Compound & Symmetry & Theory & Result & experimental value \\
\hline
BiTh$_2$N$_2$ & I4/mmm, tetragonal & DFT (r2SCAN) & density 9.94 g/cm³; cohesive energy 6.47 eV/atom; states at Fermi level 0.16 per eV per atom & density = 10.3 g/cm³ (U2N2Sb type, body-centered tetragonal, X-ray density) \\
RbNa$_2$Ag$_3$Sb$_2$ & R$\bar{3}$m, rhombohedral & hybrid DFT (HSE06) & calculated least direct gap 0.98 eV & - \\
ScZrPo$_2$Te$_2$ & P2/m, monoclinic & r2SCAN+rVV10 & net magnetic moment 0.00 μB/atom & - \\
MnClF & P4/mmm, tetragonal & r2SCAN+rVV10 & density 3.42 g/cm³; cohesive energy 4.10 eV/atom & - \\
Pa$_3$Sb & Pm$\bar{3}$m, cubic & DFT-PBE & volume 24.4 Å³/atom & - \\
EuGe2-type strontium digermanide & - & DFT-PBE & volume 26.0 Å³/atom & volume = 25.11 Å³/atom (diffraction) \\
omeiite (OsAs$_2$) & Pnnm, orthorhombic & r2SCAN+rVV10 & volume 16.9 Å³/atom & volume = 16.82 Å³/atom (diffraction) \\
K$_2$ZnSiO$_4$ & I$\bar{4}$, tetragonal & DFT (r2SCAN) & density 3.40 g/cm³; energy above competing phases -24 meV/atom; cohesive energy 4.74 eV/atom & - \\
TaTc$_2$As & Fm$\bar{3}$m, cubic & DFT (r2SCAN) & calculated band gap 0.00 eV & - \\
CrTiO$_5$ & Cc, monoclinic & r2SCAN+rVV10 & formation energy -2.38 eV/atom & - \\
La$_3$W$_2$N$_6$ & I4/mmm, tetragonal & DFT (r2SCAN) & net magnetic moment 0.00 μB/atom & - \\
uranium oxytelluride & P4/nmm, tetragonal & hybrid DFT (HSE06) & formation energy -2.58 eV/atom & - \\